DFT results

According to PET-MAD-S 1.6 (machine-learned potential), rhombohedral WZr4Si5 (space group No. 166) has a volume of 18.6 Å³ per atom. At the RPBE level, rhombohedral AgCo (space group No. 166) (spins ferromagnetic) shows a volume of 15.3 Å³ per atom. At the PET-OMAD-S (machine-learned potential) level, hexagonal AlTi6SiC4 (space group No. 187) (+2% biaxial strain in the (0001) plane) shows a volume of 12.4 Å³ per atom. According to PBEsol, rhombohedral Zn2CuIrSc4 (space group No. 166) has a volume of 17.1 Å³ per atom. At the LDA level, LiBeAs (space group P4/nmm) (+1% uniaxial strain along [100]) shows a volume of 13.8 Å³ per atom. Measurements on unstrained LiBeAs (P4/nmm) find a volume of 14.57 Å³/atom (diffraction). According to PBE+D3(BJ), VWS4 (space group P-6m2) has a volume of 17.0 Å³ per atom. At the PBE+D3(BJ) level, monoclinic SnNbSe2Te2 (space group No. 10) (-1.5% biaxial strain in the (001) plane) shows a volume of 25.8 Å³ per atom. According to PET-MAD-S 1.6+D3(BJ) (machine-learned potential), cinnabar-type HgSe (space group P3221) (+1.5% biaxial strain in the (0001) plane) has a volume of 27.2 Å³ per atom. Measurements on unstrained HgSe (F-43m) find a volume of 27.98 Å³/atom (diffraction).